DFT results

formula & space group & expt. & functional & result \\
\hline
ScBi$_{2}$AlO$_{6}$ & R3 & - & MACE-MPA-0 (machine-learned potential) & C44 40.22 GPa \\
tetragonal Ni$_{2}$Co$_{2}$Fe & I4/mmm, #139 & - & MEAM (force field) & C44 147.7 GPa; Poisson's ratio (Voigt–Reuss–Hill average) 0.328; polycrystalline longitudinal sound velocity 6.206 km s⁻¹; v$_{t}$ (polycrystal) 3.140 km s⁻¹; Debye temperature from elastic wave velocities 468.1 K \\
tetragonal Ti$_{3}$C$_{2}$F & P-4m2, #115 & - & PET-MAD-S 1.6 (machine-learned potential) & C44 10.75 GPa \\
trigonal ordered Sn$_{0.25}$Ge$_{0.5625}$Si$_{0.1875}$ & P3m1, #156 & - & GFN1-xTB (tight binding) & C44 21.91 GPa; Poisson's ratio (Voigt–Reuss–Hill average) 0.336; Vickers hardness (empirical model) 3.531 GPa \\
rhombohedral Al$_{8}$C$_{4}$S$_{3}$O & R3m, #160 & - & MACE-MPA-0 (machine-learned potential) & C44 34.61 GPa; highest Gamma-point phonon wavenumber of the calculated cell 692.5 cm⁻¹; formation energy referenced to the R3m phases of Al$_{2}$CO and Al$_{2}$CS -6.582 meV per atom; Poisson's ratio (Voigt–Reuss–Hill average) 0.266; polycrystalline longitudinal sound velocity 7.743 km s⁻¹; v$_{t}$ (polycrystal) 4.372 km s⁻¹ \\
rhombohedral SnTiNi$_{2}$O$_{6}$ & R3, #146 & - & rigid-ion Morse (force field) & C44 58.90 GPa \\
trigonal CrLiPBr & P3m1, #156 & - & SevenNet-l3i5 (machine-learned potential) & C44 15.01 GPa; Poisson's ratio (Voigt–Reuss–Hill average) 0.277; polycrystalline longitudinal sound velocity 4.337 km s⁻¹; v$_{t}$ (polycrystal) 2.409 km s⁻¹; Debye temperature from elastic wave velocities 300.8 K \\
trigonal Al$_{2}$Ga$_{2}$SbP$_{3}$ & P3m1, #156 & - & PET-OMAD-S (machine-learned potential) & C44 28.97 GPa; highest Gamma-point phonon wavenumber of the calculated cell 427.9 cm⁻¹ \\
tetragonal Cu$_{2}$AgCo & P4/mmm, #123 & - & PET-OMat-S (machine-learned potential) & C44 64.96 GPa; Poisson's ratio (Voigt–Reuss–Hill average) 0.346; polycrystalline longitudinal sound velocity 4.556 km s⁻¹; v$_{t}$ (polycrystal) 2.213 km s⁻¹; Debye temperature from elastic wave velocities 313.8 K \\
hexagonal Al$_{4}$P$_{2}$S$_{3}$ & P-6m2, #187 & - & PBE & C44 7.43 GPa \\
trigonal GaIn$_{3}$TeSe$_{3}$ & P3m1, #156 & - & MACE-MPA-0+D3(BJ) (machine-learned potential) & C44 7.87 GPa \\
trigonal AlScIn$_{4}$As$_{5}$N & P3m1, #156 & - & PET-MAD-S 1.6 (machine-learned potential) & C44 5.69 GPa; highest Gamma-point phonon wavenumber of the calculated cell 717.2 cm⁻¹; formation energy referenced to the P3m1 phases of In$_{4}$ScAlN$_{6}$ and In$_{4}$ScAlAs$_{6}$ 104.0 meV per atom \\
HfZr2Ti2N5 & R-3m & - & PET-MAD-S 1.6 (machine-learned potential) & C44 178.7 GPa \\
tetragonal IrCo & P4/nmm, #129 & - & SevenNet-l3i5 (machine-learned potential) & C44 179.9 GPa; Poisson's ratio (Voigt–Reuss–Hill average) 0.284 \\
rhombohedral Al$_{2}$GaScLu$_{4}$O$_{12}$ & R3, #146 & - & MACE-MPA-0 (machine-learned potential) & C44 79.06 GPa; highest Gamma-point phonon wavenumber of the calculated cell 650.0 cm⁻¹ \\
trigonal Sn$_{2}$TiS$_{2}$Se$_{4}$ & P3m1, #156 & - & PET-OMat-S+D3(BJ) (machine-learned potential) & C44 10.86 GPa \\
tetragonal ScYN$_{2}$ & P4/mmm, #123 & - & SevenNet-l3i5 (machine-learned potential) & C44 121.1 GPa; Poisson's ratio (Voigt–Reuss–Hill average) 0.228; polycrystalline longitudinal sound velocity 8.102 km s⁻¹; v$_{t}$ (polycrystal) 4.808 km s⁻¹; Debye temperature from elastic wave velocities 668.6 K \\
ScCu2InO4 & P-3m1 & - & SevenNet-l3i5+D3(BJ) (machine-learned potential) & C44 17.57 GPa \\
Ti3VC2N2 & R3m & - & PET-OMAD-S (machine-learned potential) & C44 188.0 GPa; Poisson's ratio (Voigt–Reuss–Hill average) 0.241 \\
trigonal Ti$_{2}$ZrSrBa$_{2}$O$_{9}$ & P-3m1, #164 & - & MACE-MPA-0+D3(BJ) (machine-learned potential) & C44 97.52 GPa; highest Gamma-point phonon wavenumber of the calculated cell 781.0 cm⁻¹; Poisson's ratio (Voigt–Reuss–Hill average) 0.251; polycrystalline longitudinal sound velocity 7.223 km s⁻¹; v$_{t}$ (polycrystal) 4.163 km s⁻¹; Debye temperature from elastic wave velocities 580.6 K \\
tetragonal GaIn$_{2}$Sb$_{3}$ & I-4m2, #119 & - & PBE & C44 26.59 GPa; Poisson's ratio (Voigt–Reuss–Hill average) 0.272; Vickers hardness (empirical model) 3.156 GPa; polycrystalline longitudinal sound velocity 3.528 km s⁻¹; v$_{t}$ (polycrystal) 1.975 km s⁻¹; Debye temperature from elastic wave velocities 201.4 K \\
defect chalcopyrite CdIn2Se4 & I-4 & - & PET-OMAD-S (machine-learned potential) & C44 23.17 GPa \\
rhombohedral AlYO$_{3}$ & R32, #155 & AlYO3 (Pnma): longitudinal speed of sound 8.13 km/s (at room temperature, from the elastic moduli and density); AlYO3 (perovskite structure, Pnma): transverse speed of sound 4.57 km/s (polycrystal) & PBE & C44 69.01 GPa; highest Gamma-point phonon wavenumber of the calculated cell 679.5 cm⁻¹; Poisson's ratio (Voigt–Reuss–Hill average) 0.312; polycrystalline longitudinal sound velocity 7.593 km s⁻¹; v$_{t}$ (polycrystal) 3.972 km s⁻¹; Debye temperature from elastic wave velocities 583.7 K \\
GeIn2Te4 & R-3m & - & LDA & C44 11.50 GPa; Poisson's ratio (Voigt–Reuss–Hill average) 0.317 \\
tetragonal ordered Hf$_{0.2}$Zr$_{0.8}$N & I4/m, #87 & - & PET-OMat-S (machine-learned potential) & C44 102.5 GPa \\
Ba2CaF6 & P-3m1 & - & PET-MAD-S 1.6 (machine-learned potential) & C44 29.57 GPa \\
trigonal LaLi$_{3}$CSe & P3m1, #156 & - & SevenNet-0 (machine-learned potential) & C44 31.35 GPa; Poisson's ratio (Voigt–Reuss–Hill average) 0.237; polycrystalline longitudinal sound velocity 4.923 km s⁻¹; v$_{t}$ (polycrystal) 2.891 km s⁻¹; Debye temperature from elastic wave velocities 378.4 K \\
trigonal MoNbN$_{2}$ & P3m1, #156 & - & PET-OMat-S (machine-learned potential) & C44 220.5 GPa \\
ZnAl2Se4 & I-4 & - & PBE & C44 33.50 GPa; Poisson's ratio (Voigt–Reuss–Hill average) 0.239; polycrystalline longitudinal sound velocity 4.116 km s⁻¹; v$_{t}$ (polycrystal) 2.410 km s⁻¹; Debye temperature from elastic wave velocities 272.7 K \\
tetragonal CuAuTi$_{2}$ & P4mm, #99 & - & PET-OMAD-S (machine-learned potential) & C44 96.18 GPa; Poisson's ratio (Voigt–Reuss–Hill average) 0.296; polycrystalline longitudinal sound velocity 4.848 km s⁻¹; v$_{t}$ (polycrystal) 2.610 km s⁻¹; Debye temperature from elastic wave velocities 350.9 K \\
cubic CdAgLi$_{2}$ & F-43m, #216 & - & PBEsol & C44 33.00 GPa; Poisson's ratio (Voigt–Reuss–Hill average) 0.376 \\
rhombohedral Sn$_{2}$CuPd & R3, #146 & - & PET-MAD-S 1.6 (machine-learned potential) & C44 48.47 GPa; highest Gamma-point phonon wavenumber of the calculated cell 219.6 cm⁻¹; Poisson's ratio (Voigt–Reuss–Hill average) 0.377 \\